First-principles data

[r2SCAN] PuSb (Fm-3m): volume = 31.3 A^3/atom; vs experiment: volume 30.15 Å³/atom (diffraction)
[PBEsol] Zr2CoAs2 (P63/mmc): ΔHf = -1.02 eV atom⁻¹
[SevenNet-l3i5 (machine-learned potential)] Ni2Si2TiZr (P-4m2, #115), cell parameters taken from ZrTiPt2Si2: GH = 35.25 GPa, VRH Young's modulus = 90.20 GPa, C11 = 120.4 GPa, C12 = 45.64 GPa, C13 = 43.47 GPa, C33 = 108.7 GPa
[HSE06] FeSiY (Pnma, #62): density of states within about 0.4 eV of the Fermi energy = 0.669 states/eV per atom
[r2SCAN] Ga2Te5 (digallium pentatelluride) (C2/m, #12): ΔHf = -0.03 eV atom⁻¹
[r2SCAN+D3(BJ)] C4H3N3 (Pc), +1.5% uniaxial strain along [001]: strain energy = 0.370 meV per atom, uniaxial stress (tension positive) = 0.757 GPa
[revTPSS] Al6TiW (C2/m, #12) (remark: doubtful: it includes the strain energy of another functional's geometry): ΔHf = -0.30 eV atom⁻¹
[AK13] CsTl2NbSe4 (I-42m): harmonic mean of the directional hole effective masses = 0.828 m₀
[SCAN] CuAu-type IrNb, -1% uniaxial strain parallel to [001]: density of states within about 0.2 eV of the Fermi energy = 0.750 states/eV per atom, mean magnitude of the group velocity on the Fermi surface = 6.449 10⁵ m/s
[HSE06] Au8Ba2Bi3Sb (Pm, #6): calculated band gap = 0.00 eV
[PET-OMAD-S (machine-learned potential)] Cu3Ga2Sb (P4/mmm) (remark: doubtful: it relaxed to a cell whose proportions differ from the given one's by over 8%): C11 = 80.07 GPa, C12 = 95.62 GPa, C13 = 79.91 GPa, C33 = 116.3 GPa, C44 = -0.66 GPa
[PBEsol] GaAlPAs (Pmm2), at 1.5 GPa: εs = 12.2
[SG4] InSc2Se (P63/mmc, #194): ΔHf = -1.04 eV atom⁻¹
[HSE06] CHf2In2 (R-3m, #166), biaxial ε∥ = -1.5%, (0001) plane: volume = 19.0 A^3/atom
[r2SCAN] Ca3CdO4 (Pmmm): volume = 13.7 A^3/atom
[PBEsol] VC (vanadium(IV) carbide) (P63/mmc, #194), NiAs-type starting geometry: calculated band gap = 0.00 eV; vs experiment: VC (NaCl type, Fm-3m): band gap 0 eV (a metal, no gap)